Computed values

compound  space group  case  experimental value  theory  remark  result
fluorite CaF2  -  (001)-plane biaxial strain: +1.2%  unstrained CaF2 (Fm-3m): volume = 13.58 Å³/atom (diffraction)  PBEsol  -  volume 13 Å³ per atom
magnesium cadmium zinc oxide (MgCd3Zn4O8)  P3m1  -  -  PBEsol  -  calculated band gap 0.3 eV
MAX-phase Nb2CGe  -  -  -  LAK  doubtful: it includes the strain energy of another functional's geometry  energy of formation -0.6 eV per atom
Ta2O5  Cmmm  -  Ta2O5 (phase not stated): electronic permittivity = 4.84 (refractive index squared), refractive index = 2.24 (single crystal, at 514.5 nm)  PBEsol  -  mean electronic relative permittivity 5.513; long-wavelength refractive index (mean over directions) 2.348
Si6CGe5  P3m1  4 GPa  -  PBEsol  -  density of states within about 0.4 eV of the Fermi level 0.087 states/eV per atom
BaSrZr2O6  R3m  +2.25% biaxial strain in the (0001) plane, other dimensions held  -  PBEsol  -  mean electron mass 0.74 electron masses
8H-SiC  P63mc  uniaxially strained by -0.8% along [1-100]  unstrained SiC (α, hexagonal, P63mc): hole mass = 1 m_e  PBE  -  hole mass (harmonic mean over directions) 0.663 m_e; energy relative to the unstrained cell 0.984 meV/atom; uniaxial stress, positive in tension -3.693 GPa
hafnium zirconium nitride (HfZrN2)  P4/mmm  (001)-plane biaxial strain: -3%  -  BLYP  -  density of states within about 0.2 eV of the Fermi level 0.318 states/eV per atom; mean Fermi velocity 9.728 10⁵ m/s; energy relative to the unstrained cell 41.41 meV/atom; mean in-plane stress, positive in tension -19.46 GPa